compound	symmetry	system	functional	remark	result	expt.
MnP-type FeP	Pnma	+3.38% [010]/[001] shear strain	PW91	-	calculated bandgap 0.00 eV	-
CuO$_{2}$	Fd$\bar{3}$m	-	PBEsol	-	mean density of states in a window of roughly ±0.4 eV centred on E$_{F}$ 0.794 states/eV per atom; max. atomic spin moment m$_{s}$ 0.316 μB	-
LaLuAl$_{2}$O$_{6}$	Imm2	-	PBEsol	-	heat of formation -3.40 eV atom⁻¹	-
TiPtSi	Pnma	constrained to the ZrPtSi lattice	PBE	-	mean density of states in a window of roughly ±0.4 eV centred on E$_{F}$ 0.575 states/eV per atom	-
AgAl	P213	-	PBE	-	mean atomic volume 17.1 Å³ per atom	AgAl (R-3m): volume 17.18 Å³/atom (diffraction)
PtNiGeSi	Pm	at a pressure of 10 GPa	SCAN	-	mean atomic volume 13.2 Å³ per atom	-
La2TiNiO6	Fm-3m	-	LAK	-	max. atomic spin moment m$_{s}$ 1.662 μB	La2TiNiO6 (P21/c): ordered moment 2.05 μB (for Ni, 1.5 K, neutron powder diffraction)
cubic perovskite YAlO$_{3}$	-	at a pressure of 5 GPa	r2SCAN	-	calculated bandgap 3.44 eV	-
Ge3Si3N8	R-3m	-	PBE	doubtful	heat of formation -0.32 eV atom⁻¹	-
AlBNSb	Pmm2	-	r2SCAN+rVV10	-	mean density of states in a window of roughly ±0.2 eV centred on E$_{F}$ 0.226 states/eV per atom; average Fermi velocity 7.643 10⁵ m/s	-
double perovskite Ba$_{2}$ScNbO$_{6}$	Fm$\bar{3}$m	+1.6% (001) biaxial strain	SCAN	-	mean atomic volume 14.4 Å³ per atom	-
Mg$_{2}$AsI	R3m	-	PBEsol+D3	-	mean atomic volume 30.0 Å³ per atom	-
ordered Ta$_{0.25}$Nb$_{0.75}$N	P3m1	-	PET-OMAD-S (machine-learned potential)	-	bulk modulus 241 GPa	-
EuGa4	I4/mmm	+3% biaxial strain in the (001) plane	PBE	-	net magnetization 1.37 μB per atom	unstrained EuGa4 (I4/mmm): saturation moment per atom 1.38 μB (single crystal, in a saturating field, saturation magnetization)
vacancy-ordered double perovskite Cs$_{2}$PbCl$_{6}$	Fm$\bar{3}$m	at a pressure of 1.5 GPa	HSE06	-	calculated smallest valence-to-conduction band gap at the same k-point 2.260 eV	-
dhcp La	P63/mmc	started as P63/mmc	LDA	-	c$_{33}$ 62.16 GPa; c$_{44}$ 13.68 GPa; energy relative to hcp -34.31 meV/atom; Poisson's ratio (Voigt–Reuss–Hill average) 0.271; aggregate compressional wave velocity V$_{P}$ 2.815 km/s; aggregate shear-wave velocity V$_{S}$ 1.578 km/s	Poisson's ratio 0.28 (α, dhcp), longitudinal speed of sound 2770 m/s (α), transverse speed of sound 1.51 km/s
HfS$_{2}$	-	2D sheet, +3% in-plane uniaxial strain perpendicular to the shortest lattice vector	HSE06	-	calculated bandgap 2.03 eV	-
ordered Cd$_{0.25}$Zn$_{0.75}$O	Amm2	-	r2SCAN	-	D$_{calc}$ 5.721 g/cm3; average distance from each atom to its closest neighbor 1.986 Å; lattice constant a 3.316 Å; lattice parameter b 7.860 Å; lattice parameter c 8.296 Å; ⟨d$_{NN}$⟩ (Cd site, 4-fold coordination) 2.176 Å	-
Pb$_{3}$Si$_{5}$	C222	-	LDA	-	mean atomic volume 20.6 Å³ per atom	-
ordered Mg$_{0.2}$Zn$_{0.8}$S$_{0.6}$Se$_{0.4}$	R3m	under uniaxial strain of +1.2% in the [1$\bar{1}$00] direction	PBE	-	mean atomic volume 22.2 Å³ per atom	-
ordered Mg$_{0.5}$Zn$_{0.5}$O	P3m1	-1% (0001) biaxial strain	PW91	-	mean atomic volume 12.2 Å³ per atom	-
AuLiTe4	P2/c	-	PBE+D3	-	heat of formation -0.24 eV atom⁻¹	-
Hf$_{2}$Ir$_{3}$Pt$_{3}$B$_{2}$	P4mm	-	MACE-MPA-0 (machine-learned potential)	-	mean atomic volume 15.4 Å³ per atom	-
CdBiS2Cl	Pnma	-1% biaxial strain in the (100) plane	PBEsol	-	electron effective mass 0.42 m_0	-